Experimentally, unstrained TiO2 (Pbca) has a volume of 10.72 Å³/atom (diffraction).
Task: estimate the PBEsol result for brookite titania (Pbca) (-0.5% isotropic strain within the (001) plane).
Answer: volume 10.6 Å³/atom

Task: estimate the RPBE result for CuIr (R-3m) (initially CuPt-type).
Answer: volume 13.7 Å³/atom

Task: estimate the PET-OMat-S (machine-learned potential) result for half-Heusler titanium cobalt antimonide (-2.4% isotropic strain within the (111) plane).
Answer: volume 16.6 Å³/atom

Q: What does r2SCAN+D3(BJ) give for ordered In0.5Ga0.5S (P63mc)?
A: The volume is 23.8 Å³/atom.

Q: What does PBEsol give for CuZr3 (Pm-3m) (-0.5% [111] uniaxial strain)?
A: The volume is 19.2 Å³/atom.

Q: What does PBE give for ordered Ga0.5Al1.5O3 (R-3) (+1% [11-20] uniaxial strain)?
A: The volume is 9.1 Å³/atom.

Q: What does MACE-MPA-0 (machine-learned potential) give for Cs2F3Rb (I4/mmm) (+1.2% isotropic strain within the (110) plane)?
A: The volume is 27.2 Å³/atom.

Task: estimate the SevenNet-l3i5 (machine-learned potential) result for ordered Sn0.5Ge0.5 (F222).
Answer: volume 24.0 Å³/atom

Q: What does PBE give for PtRuTiW (P4mm)?
A: The volume is 15.6 Å³/atom.

Task: estimate the PBEsol result for CsLiNb2S6 (R32).
Answer: volume 21.2 Å³/atom

When unstrained GeSe (Pnma) is measured, the volume is 22.91 Å³/atom (diffraction).
Task: estimate the LDA result for α-germanium monoselenide (Pnma) (+1.5% [001] uniaxial strain) (remark: doubtful: it relaxed to a cell whose proportions differ from the given one's by over 8%).
Answer: volume 21.5 Å³/atom

Task: estimate the PBEsol result for PdCu5Sn6 (P-3m1).
Answer: volume 18.5 Å³/atom

In the lab, Cs2SnCl6 (Fm-3m) shows a volume of 30.77 Å³/atom (diffraction).
Q: What does r2SCAN give for vacancy-ordered double perovskite cesium hexachlorostannate(IV)?
A: The volume is 32.0 Å³/atom.

Experiment gives unstrained La (Fm-3m) a volume of 37.03 Å³/atom (diffraction).
Q: What does PBEsol give for hexagonal close-packed lanthanum (-2.4% [11-20] uniaxial strain)?
A: The volume is 34.0 Å³/atom.

Q: What does PBEsol give for Ag3AsLi3P (P3m1) (+0.5% [0001] uniaxial strain)?
A: The volume is 16.3 Å³/atom.

Q: What does LDA give for cubic BiRb3 (+0.75% [111] uniaxial strain)?
A: The volume is 41.3 Å³/atom.

Q: What does PBEsol give for Co5PdNi4 (P3m1) (-0.75% biaxial strain in the (0001) plane)?
A: The volume is 10.8 Å³/atom.

In the lab, H2LiN (I-4) at ambient pressure shows a volume of 8.13 Å³/atom (diffraction).
Task: estimate the PBEsol result for alpha-H2LiN (I-4) (at 2 GPa).
Answer: volume 7.2 Å³/atom

Task: estimate the SevenNet-l3i5 (machine-learned potential) result for ordered In0.5Ga0.5N (P3m1) (-2% isotropic strain within the (0001) plane).
Answer: volume 13.5 Å³/atom

Task: estimate the PET-OMat-S (machine-learned potential) result for Sr2WMoO6 (Fm-3m).
Answer: volume 13.8 Å³/atom

Measurements on NiAl (Pm-3m) find a volume of 11.96 Å³/atom (diffraction).
Q: What does PET-OMat-S (machine-learned potential) give for B2 nickel monoaluminide?
A: The volume is 12.0 Å³/atom.

Q: What does PET-MAD-S 1.6 (machine-learned potential) give for Ag6BiIn (Pmm2)?
A: The volume is 19.5 Å³/atom.

Task: estimate the MACE-MPA-0 (machine-learned potential) result for Al2PAs (Cm) (at 1.5 GPa).
Answer: volume 21.6 Å³/atom

Task: estimate the PET-OMat-S (machine-learned potential) result for BiCuInSn (P3m1).
Answer: volume 26.0 Å³/atom